First-principles data

vdW-DF-cx run on yttrium chloride (space group C2/m) finished: ΔHf = -2.47 eV atom⁻¹ [observed: formation enthalpy -239.16 kcal/mol (298 K, solution calorimetry)]
r2SCANh run on Ba3Ho2P4S16 (space group Pbcn) finished: ΔHf = -1.41 eV atom⁻¹
AM05 run on MgZn2-type GdRu2 finished: ΔHf = -0.20 eV atom⁻¹ [observed: formation enthalpy -65.1 kJ/mol (powder, direct synthesis calorimetry)]
PBE run on CdSc2S4 thiospinel finished: ΔHf = -1.58 eV atom⁻¹
HSE06, corrected for spin-orbit coupling run on Ba3NiSb2O9 (space group P63mc) finished: ΔHf = -2.12 eV atom⁻¹
PBE+D3 run on Cs2CdSn3Se8 (space group P212121) finished: ΔHf = -0.64 eV atom⁻¹
HSE06, corrected for spin-orbit coupling run on stannite-type copper cobalt tin sulfide finished: ΔHf = -0.57 eV atom⁻¹
rVV10 run on iron trigallide (space group P42/mnm) finished: ΔHf = -0.18 eV atom⁻¹ [observed: formation enthalpy -99.2 kJ/mol (powder, 298 K, direct synthesis calorimetry)]
revPBE+D3 run on Tl4PbTe3 (space group I4/mcm) finished: ΔHf = -0.31 eV atom⁻¹
PBE run on red lead (space group P42/mbc) finished: ΔHf = -1.01 eV atom⁻¹ [observed: formation enthalpy -718 kJ/mol, or -1.06 eV/atom (298 K)]
RPA run on InBr3 (space group C2/m), on the r2SCAN+rVV10 structure finished: ΔHf = -0.99 eV atom⁻¹ [observed: formation enthalpy -428.9 kJ/mol (298.15 K)]
BEEF-vdW run on FeB-type thorium monosilicide finished: ΔHf = -0.69 eV atom⁻¹ [observed: formation enthalpy -126 kJ/mol (298 K)]